PBEsol gives ordered Hf₀.₂₅Zr₀.₇₅O₂ (C2/c, #15) a theoretical band-gap energy of 4.08 eV.
r2SCAN gives TiAl (P6̄m2, #187) a volume per atom of 16.5 A^3/atom.
PBE predicts that RbCuScN₂ (P4̄m2, #115) has a density of states within about 0.2 eV of the Fermi energy of 0.523 states/eV per atom, a spin polarisation in the vicinity of the Fermi level of 22.75 % and a maximum local spin moment of 0.222 μB.
PBE gives ordered InAs₀.₅Sb₀.₅ (C222, #21) (uniaxially strained by -1.5% along [100]) a distance from In to its farthest first-shell neighbor of 3.137 Å and an average lateral strain of 0.420 %.
PBEsol predicts that Ba₂SrSn₃O₉ (P4/mmm, #123) (biaxially strained by -1.5% in the (001) plane) has a volume per atom of 13.5 A^3/atom.
LDA predicts that NaAgTe (P4/nmm, #129) has a min. optical phonon freq. at Γ (imag. as negative) of 40.09 cm^-1.
PET-OMat-S+D3(BJ) (machine-learned potential) gives Ti₂Sn₂S₇Se (P3m1, #156) (uniaxially strained by -1.6% along [11̄00]) a strain energy of 1.988 meV per atom and a stress along the uniaxial loading direction (positive for tension) of -1.891 GPa.
PBEsol predicts that Pb₄MnS₂Te₃ (C2/m, #12) (+3% (001) biaxial strain, out-of-plane dimension fixed) has a net spin moment of 0.50 μB per atom.
PET-OMat-S+D3(BJ) (machine-learned potential) gives GaNbO₄ (Cmmm, #65) (biaxially strained by +0.5% in the (001) plane) a strain energy of 0.619 meV per atom and an average in-plane stress (tensile positive) of 1.719 GPa.
PBE predicts that monoclinic Na₂CO₃ (biaxially strained by -0.75% in the (001) plane) has a distance from O to its farthest first-shell neighbor of 1.301 Å and a strain component in the direction normal to (001) of 0.770 %.
SevenNet-0 (machine-learned potential) gives In5As2Sb3 (I-4m2) a formation enthalpy of -0.15 eV atom⁻¹.
PBEsol predicts that RuCo₃Si₄ (R3, #146) (biaxially strained by +3% in the (101̄0) plane) has a density of states within about 0.2 eV of the Fermi energy of 0.571 states/eV per atom, a spin polarisation in the vicinity of the Fermi level of -37.32 %, a maximum local spin moment of 0.285 μB and an average in-plane stress (tensile positive) of 11.18 GPa.
LDA gives HfNbTiO₆ (P3m1, #156) a volume per atom of 9.8 A^3/atom.
rVV10 predicts that ordered W₀.₅Mo₀.₅Te₂ (P6̄m2, #187) (uniaxially strained by -0.8% along [11̄00]) (remark: without LO-TO splitting) has a highest phonon wavenumber at q = 0 (without LO–TO splitting) of 272 cm^-1.
r2SCAN predicts that CuAu-ordered GaAs₀.₅Sb₀.₅ (P4̄m2, #115) (biaxially strained by +1.2% in the (001) plane) (remark: without LO-TO splitting) has a highest phonon wavenumber at q = 0 (without LO–TO splitting) of 240 cm^-1.
PET-OMAD-S+D3(BJ) (machine-learned potential) gives Cu₂Se (Pn3̄m, #224) a stiffness matrix element C11 of 54.20 GPa, a stiffness matrix element C12 of 72.93 GPa and a stiffness matrix element C44 of -18.27 GPa.
PBEsol gives BaAl2SnO6 (R32) a unit-cell edge length a of 5.338 Å, a c lattice constant of 13.35 Å, a crystal density of 6.142 g cm⁻³ and an average nearest-neighbour interatomic distance of 1.997 Å.
r2SCAN gives Zr3TiO8 (Amm2) (remark: doubtful) a harmonic mean of the directional hole effective masses of 1.698 m_0.
LDA gives ordered Ge₀.₂₅Si₀.₇₅O₂ (Pmmm, #47) a theoretical band-gap energy of 3.86 eV.
LDA predicts that Cu₃TeS₃Cl (R3m, #160) (+1% (112̄0) biaxial strain, out-of-plane dimension fixed) has an electron effective mass of 0.33 m_0.
MACE-MPA-0 (machine-learned potential) predicts that La4O3S3 (P2/m) has a formation enthalpy of -2.72 eV atom⁻¹.
PBE gives anatase HfO₂ (remark: doubtful: it includes the strain energy of another functional's geometry) a relative energy E_rel (reference: Pca21 structure) of -5.12 meV per atom.
WC gives Mn₃PtZn₄ (Cmmm, #65) a volume per atom of 13.3 A^3/atom.
HSE06@PBE gives WMoSTe₃ (P3m1, #156) (uniaxially strained by -1% along [11̄00]) a theoretical band-gap energy of 0.89 eV.
PBE gives AgAu₂N (P4/mmm, #123) (biaxially strained by -1% in the (001) plane) (remark: doubtful: it includes the strain energy of another functional's geometry) a strain energy of 14.28 meV per atom.
PBE predicts that NbMo₂ (P3̄m1, #164) has a density of states within about 0.2 eV of the Fermi energy of 0.556 states/eV per atom and a Fermi velocity averaged over the Fermi surface of 7.390 10⁵ m/s.
rev-vdW-DF2 gives MoSnSe₄ (P6̄m2, #187) a crystal density of 6.393 g cm⁻³, an average nearest-neighbour interatomic distance of 2.658 Å, a unit-cell edge length a of 3.521 Å, a c lattice constant of 12.84 Å and a mean distance between the tin site and the 6 closest atoms of 2.726 Å.
Experiment gives unstrained TiO2 (P42/mnm) a volume of 10.41 Å³/atom (diffraction). PBEsol gives TiO₂ (Fd3̄m, #227) (biaxially strained by -2.25% in the (110) plane) a volume per atom of 23.8 A^3/atom.
Measurements on Ti (phase not stated) find a bulk modulus of 109 GPa (120 K). PBEsol gives Ti (Fm3̄m, #225) a bulk modulus B_0 of 117 GPa.
As measured, unstrained MnNi3 (L1_2, Pm-3m) has a = 3.593 Å. PBE predicts that L12 MnNi₃ (Pm3̄m, #221) (uniaxially strained by -2% along [111]) has a unit-cell edge length a of 3.552 Å, a crystal density of 8.560 g cm⁻³, an average nearest-neighbour interatomic distance of 2.492 Å, a distance from manganese to the closest atom in its first coordination shell of 2.492 Å, a distance from Mn to its farthest first-shell neighbor of 2.532 Å and an average lateral strain of 0.429 %.
In experiments on Pt2Si3 (P63/mmc), a = 3.841, c = 11.924 Å (film, X-ray diffraction). PBE predicts that Pt₂Si₃ (P6₃/mmc, #194) has a unit-cell edge length a of 3.939 Å, a c lattice constant of 12.09 Å, a crystal density of 9.699 g cm⁻³, an average nearest-neighbour interatomic distance of 2.478 Å, a distance from platinum to the closest atom in its first coordination shell of 2.434 Å and a distance from Pt to its farthest first-shell neighbor of 2.731 Å.
PBE predicts that gamma-ZrH (pressure: 12 GPa) has a density of states within about 0.2 eV of the Fermi energy of 0.503 states/eV per atom and a Fermi velocity averaged over the Fermi surface of 3.921 10⁵ m/s.